wurtzite aluminum arsenide by HISS -> volume 22.7 Å³/atom; vs experimental value: AlAs (F-43m): volume 22.67 Å³/atom (diffraction)
Mg6InBi5 (space group P-1) by r2SCAN meta-GGA -> volume 27.5 Å³/atom
IrV$_{7}$ (space group Im-3m, no. 229) by mBEEF (remark: doubtful: the cell isn't fully relaxed) -> volume 13.1 Å³/atom
SnSiO4 (space group Pmmm) by r2SCAN meta-GGA -> volume 10.1 Å³/atom
Au$_{3}$Y$_{2}$Ge (space group Pmm2, no. 25) by PET-OMat-S (machine-learned potential) -> volume 21.4 Å³/atom
Zr3GeS2Se6 (space group P1) by rev-vdW-DF2 -> volume 24.7 Å³/atom
TiZr$_{2}$Si$_{2}$ (space group P4/mbm, no. 127) by r2SCAN meta-GGA -> volume 17.7 Å³/atom
W$_{2}$Mo$_{4}$SrS$_{8}$ (space group P-1, no. 2) by MACE-MPA-0 (machine-learned potential) -> volume 19.2 Å³/atom
Fr$_{3}$HBr$_{2}$ (space group P-3m1, no. 164) by r2SCAN meta-GGA -> volume 46.2 Å³/atom
ordered Ta$_{0.5}$Nb$_{0.5}$As$_{2}$ (space group P2/m, no. 10) by r2SCAN meta-GGA -> volume 18.1 Å³/atom
Heusler InPd$_{2}$Sc (space group Fm-3m, no. 225) by PET-OMAD-S (machine-learned potential) -> volume 17.0 Å³/atom
ordered Ga$_{0.4}$Al$_{0.6}$P (space group C2, no. 5) by r2SCAN meta-GGA -> volume 20.4 Å³/atom
NiMoTi$_{6}$ (space group I4/mmm, no. 139) by DFT (PBEsol) -> volume 15.3 Å³/atom
La3CoBi (space group R-3m) by DFT (PBEsol) -> volume 28.8 Å³/atom
ZnSrBaSeO$_{6}$ (space group F-43m, no. 216) by HSEsol -> volume 11.8 Å³/atom
sodium thioarsenate (space group Pmn2$_{1}$, no. 31) by DFT (PBEsol) -> volume 26.9 Å³/atom
NaCl-type dysprosium monosulfide by DFT (PBEsol) (remark: not the ground state) -> volume 20.9 Å³/atom
TaLaN$_{2}$O (space group P2$_{1}$/m, no. 11) by r2SCAN meta-GGA -> volume 17.5 Å³/atom
Zr4Ti4CuAg3 (space group Cm) by DFT (PBEsol) -> volume 18.1 Å³/atom
Sc2BiSbO8 (space group Immm) by MACE-MPA-0 (machine-learned potential) -> volume 12.8 Å³/atom
AgSi2Bi2As (space group Cc) by DFT (PBEsol) -> volume 27.3 Å³/atom
Al$_{2}$Zn$_{3}$Pd$_{2}$ (space group C2/m, no. 12) by vdW-DF-cx -> volume 14.2 Å³/atom
Zn$_{4}$Au$_{2}$Mg$_{3}$ (space group C2/m, no. 12) by DFT (PBEsol) -> volume 17.4 Å³/atom
Pt$_{7}$CuAg$_{6}$ (space group Amm2, no. 38) by EAM (force field) -> volume 15.4 Å³/atom
LuSeH (space group P-6m2, no. 187) by DFT (PBEsol) -> volume 15.0 Å³/atom
ZrYGe (space group P4/nmm, no. 129) by r2SCAN meta-GGA -> volume 23.2 Å³/atom
Sn$_{4}$AuAg$_{3}$Sb$_{4}$ (space group P-43m, no. 215) by HISS -> volume 26.4 Å³/atom
Ga$_{3}$Mg (space group Pm-3m, no. 221) by r2SCAN+SOC -> volume 17.7 Å³/atom
Sc2Cu3AgAl6 (space group P-6m2) by r2SCAN meta-GGA -> volume 16.2 Å³/atom
ZrSnSSe3 (space group Pm) by SevenNet-0+D3(BJ) (machine-learned potential) -> volume 23.9 Å³/atom
Au$_{2}$SiO$_{3}$ (space group Cc, no. 9) by DFT (PBEsol) -> volume 14.1 Å³/atom
IrTaO$_{4}$ (space group C2/m, no. 12) by r2SCAN meta-GGA -> volume 13.2 Å³/atom